DFT results

formula, symmetry, system, experimental value, theory, result
MgH₂OCl₂ (001), Pnma, 11.3 Å slab, -, HSE06, calculated smallest direct gap 3.745 eV
LuTeH (11-20), P-6m2, 9.6 Å slab, -, HISS, calculated smallest direct gap 2.386 eV
Ga4AlP3Sb2, Cm, "(010) surface, 6.1 Å film", -, LDA, calculated smallest direct gap 0.548 eV
ordered Sn₀.₅Ge₀.₅Se, P2₁/m, "ultrathin sheet, 1 monolayer", -, TM, calculated smallest direct gap 1.443 eV
ZnIn2S4, P63mc, -, "band gap 2.46 eV (powder, diffuse reflectance)", rev-vdW-DF2, calculated smallest direct gap 0.148 eV
CaPb2Te3, Immm, -, -, r2SCAN, calculated smallest direct gap 1.756 eV
GaN (gallium nitride), -, "(110) surface slab, ≈8 Å thick, Ga → Sc substitution at the outermost Ga sites", -, HSE06, calculated smallest direct gap 1.544 eV
GeBiSbTe₄, Pm, "ultrathin sheet, 1 monolayer", "bulk GeBiSbTe4 (trigonal, R-3m): band gap 0.2 eV", r2SCAN+rVV10, calculated smallest direct gap 0.673 eV
ordered Cd₀.₂Hg₀.₄Zn₀.₄Se (100), I-4m2, 4.2 Å slab, -, HISS, calculated smallest direct gap 2.617 eV
ordered In₀.₅Al₀.₅As₀.₂₅Sb₀.₇₅ (11-20), P3m1, 8.8 Å slab, -, HSE06, calculated smallest direct gap 1.772 eV
Li₄UO₅ (110), I4/m, 4.7 Å slab, -, HSE06, calculated smallest direct gap 4.259 eV
KBaSb, P6₃/mmc, -, -, GW (G0W0@PBEsol), calculated smallest direct gap 0.939 eV
AgCuIn2S4, I-42m, "(100) surface, 8.5 Å film", -, r2SCAN, calculated smallest direct gap 0.751 eV
Mg₂Nb₂O₇ (110), C2/m, 15.5 Å slab, -, mTASK, calculated smallest direct gap 4.403 eV
Si₂C (disilicon carbide), I4₁/amd, "(110) facet, 4.6 Å slab", -, HSE03, calculated smallest direct gap 0.581 eV
PbHfO₃ (lead hafnate), C2/m, -, "PbHfO3 (perovskite, Pbam): band gap 3.4 eV (optical measurement)", HSE06, calculated smallest direct gap 3.852 eV
Ba4GeBr4, C2/m, "(001) surface, 10.0 Å film", -, r2SCAN, calculated smallest direct gap 0.749 eV
Ag2HgSiSe4, I-42m, "(100) surface, 14.6 Å film", -, HISS, calculated smallest direct gap 1.468 eV
SrMg₂P₂ (11-20), P-3m1, 12.8 Å slab, -, HSE06, calculated smallest direct gap 2.343 eV
ordered Cd₀.₆Zn₀.₄S₀.₄Te₀.₆ (11-20), R3m, 8.5 Å slab, -, GAM, calculated smallest direct gap 1.610 eV
Mg2GeSiN4, Pmn21, -, -, r2SCAN+D3(BJ)-ATM, calculated smallest direct gap 3.121 eV
Sr5N2S2, C2/m, -, -, HSE06, calculated smallest direct gap 1.750 eV
IrAsTe (001), P2₁/c, 15.5 Å slab, -, TM, calculated smallest direct gap 0.446 eV
CsKS, P4/nmm, -, -, HSE06, calculated smallest direct gap 3.263 eV
ordered Cd₀.₅Zn₀.₅Te (110), Pmc2₁, 7.7 Å slab, -, HSE12s, calculated smallest direct gap 2.394 eV
ordered W₀.₅Mo₀.₅S₁.₅Te₀.₅, Cm, "ultrathin sheet, 1 monolayer", -, LDA, calculated smallest direct gap 1.421 eV
ZnO (zinc oxide), Pnma, -, ZnO (P63mc): band gap 3.4 eV (0 K), r2SCAN-L, calculated smallest direct gap 0.955 eV
Ge2SeTe, R3m, "(11-20) surface, 8.2 Å film", -, BLYP, calculated smallest direct gap 1.022 eV
ZrSnS₄, C2/m, "ultrathin sheet, 1 monolayer", -, HSE06+D3(BJ), calculated smallest direct gap 2.360 eV; hole mass (harmonic mean over directions) 0.361 m_e
Na₂Li₂SrP₂ (11-20), R-3m, 6.6 Å slab, -, r2SCAN, calculated smallest direct gap 1.022 eV
Li₂PbGeS₃Se, Cm, -, -, HSE03, calculated smallest direct gap 2.879 eV
Tl₂Cu₂SnSe₄ (110), Fmm2, 12.0 Å slab, -, HISS, calculated smallest direct gap 1.635 eV